Computed values

formula & space group & system & experiment & method & volume [Å³/atom] \\
\hline
hexagonal LiBiO₂ & P6₃/mmc & - & LiBiO2 (Ibam): volume = 14.51 Å³/atom (diffraction) & LDA+U & 16.4 \\
CdHg4SeTe4 & Imm2 & -3% biaxial strain in the (001) plane & - & HSE06 & 33.3 \\
Hf2NbMo3 & R-3m & - & - & HSE06 & 18.2 \\
NbRuFeIn & F-43m & +3% biaxial strain in the (001) plane & - & PBEsol & 15.4 \\